First-principles data

- MgCu2ZnO4 (Pmm2): LDA electronic density of states near the Fermi level (within about 0.2 eV) 0.388 states/eV per atom, largest on-site spin moment 0.000 μB
- La5SbBi4 (I4/m): r²SCAN cell volume per atom 37 Å3/atom
- NiGe4 (P3121): PBEsol (remark: doubtful: the average over energy may be far from the value at the Fermi level itself, and can even change the other way) electronic density of states near the Fermi level (within about 0.4 eV) 0.379 states/eV per atom
- AgCuCdSiTe4 (I-4): PET-OMat-S (machine-learned potential) bulk modulus B0 42 GPa
- SiS2 (I4/mcm): r2SCAN+D3(BJ) absorption edge at α = 10 μm⁻¹ 4.596 eV, optical reflectivity at a wavelength of 589 nm 13.62 %, real refractive index (589 nm) 2.170, optical extinction coefficient at a wavelength of 589 nm 0.000, real refractive index (193 nm) 2.243, optical extinction coefficient at a wavelength of 193 nm 1.480
- Au6SnBi (Pmm2): MS0 electronic density of states near the Fermi level (within about 0.2 eV) 0.325 states/eV per atom
- orthorhombic RuB2: PBEsol electronic density of states near the Fermi level (within about 0.2 eV) 0.218 states/eV per atom
- K4Ta3NbO12 (Im-3m): LDA average high-frequency dielectric constant 5.838, isotropically averaged refractive index n(λ → ∞) 2.416, Δn (ne − no) 0.000 [experiment: KTa0.75Nb0.25O3 (alloy, Pm-3m): refractive index 2.1735 (at 1539 nm)]
- 2H-GeC, -0.75% biaxial strain in the (0001) plane: GLLB-SC theoretical band gap 3.6 eV
- CuZrF6 (I4/m): HSE06+D3(BJ) theoretical band gap 4.3 eV
- Zn3S2Se (P63mc), at 6 GPa: evGW0@r2SCAN theoretical direct band gap 3.513 eV
- MgTa2O6 (C2/m): r²SCAN average distance from the Ta site to its 5 nearest neighbors 1.965 Å
- stannite Cu2CdGeSe4 (I-42m): PBEsol+D3(BJ) cell volume per atom 22 Å3/atom
- MoRh8 (I4/mmm), -2% biaxial strain in the (001) plane: GFN1-xTB (tight binding) cell volume per atom 15 Å3/atom
- Cr2TaNbC4 (R3m), R3m order with 20% unlike pairs: r²SCAN cell volume per atom 10 Å3/atom
- Na3ScCl6 (R-3): PET-OMAD-S+D3(BJ) (machine-learned potential) cell volume per atom 23 Å3/atom
- Li3MgO (Pm-3m): PBEsol lowest optical phonon frequency at Γ (imaginary shown as negative) 159.9 1/cm
- V6C3N (R3), on the lattice of Ta6C3N: PBEsol+DMFT highest long-lived on-site d-electron moment in the paramagnetic (PM) phase 0.352 μB, largest instantaneous d-shell moment m_inst 1.907 μB, QP mass enhancement 1.466
- YTiF6 (Fm-3m): SCAN+rVV10 electronic density of states near the Fermi level (within about 0.2 eV) 0.928 states/eV per atom, DOS spin polarization near EF 100 %, largest on-site spin moment 0.902 μB
- InAl6P7 (R3m), -2% uniaxial strain along [11-20]: r²SCAN cell volume per atom 21 Å3/atom
- LaPd (Pnma), on the lattice of PuPd: PBEsol bulk modulus B0 119 GPa
- Hf2Ir2Co2GaAl (P-4m2): PET-OMat-S (machine-learned potential) (remark: without LO-TO splitting) highest-frequency Γ mode without LO–TO splitting 294 1/cm
- MgGa2SnN4 (Fmm2): MS1 absorption edge at α = 10 μm⁻¹ 3.045 eV, optical reflectivity at a wavelength of 589 nm 18.74 %, real refractive index (589 nm) 2.498, optical extinction coefficient at a wavelength of 589 nm 0.247, real refractive index (193 nm) 2.601, optical extinction coefficient at a wavelength of 193 nm 1.089
- Ac2HfN2S2 (I4/mmm), +3% uniaxial strain along [001]: r²SCAN theoretical direct band gap 1.412 eV
- TaV2Nb2Si10 (I4/mmm), at 2.5 GPa: r²SCAN theoretical band gap 0.0 eV
- K2NaTa3O9 (P-3m1): BLYP theoretical band gap 2.3 eV
- Mg2CdO3 (P2/m): r²SCAN lattice parameter a 5.414 Å, unit-cell edge length b 3.110 Å, c 7.673 Å, volumetric mass density 5.373 g/cm3, mean distance to the closest neighbouring atom 2.169 Å, lattice angle β of the conventional cell 90.12 °
- CH7N7O4 (Pc), +1.2% biaxial strain in the (001) plane: HSE06+D3(BJ) (remark: doubtful) effective mass of electrons 6.45 m_e
- AuSnBi (Fddd): PBEsol cell volume per atom 24 Å3/atom
- HfPdRuGa (F-43m): rMS-RPBEl formation enthalpy -0.7 eV per atom
- Ca2Ir2Al7Cd (P2/m): HSE06 electronic density of states near the Fermi level (within about 0.4 eV) 0.279 states/eV per atom
- CdO (Fm-3m), +2% biaxial strain in the (110) plane: PBEsol electronic density of states near the Fermi level (within about 0.2 eV) 0.210 states/eV per atom, mean carrier speed at the Fermi energy 2.239 10⁵ m/s, strain energy per atom 6.122 meV/atom, average in-plane stress (tensile positive) 3.870 GPa